| crystal | space group | functional | volume [Å³ per atom] | measured |
|---|---|---|---|---|
| Hg5Se4Te | I-4m2 | Stillinger-Weber (force field) | 29.2 | - |
| paradamite (HZn₂AsO₅) | - | DFT-PBEsol | 11.5 | volume 11.64 Å³/atom (diffraction) |
| zinc-blende CdSe | F-43m | PET-MAD-S 1.6 (machine-learned potential) | 28.9 | CdSe (P63mc): volume 28.05 Å³/atom (diffraction) |
| B2 MgLi | - | DFT-PBEsol | 19.8 | - |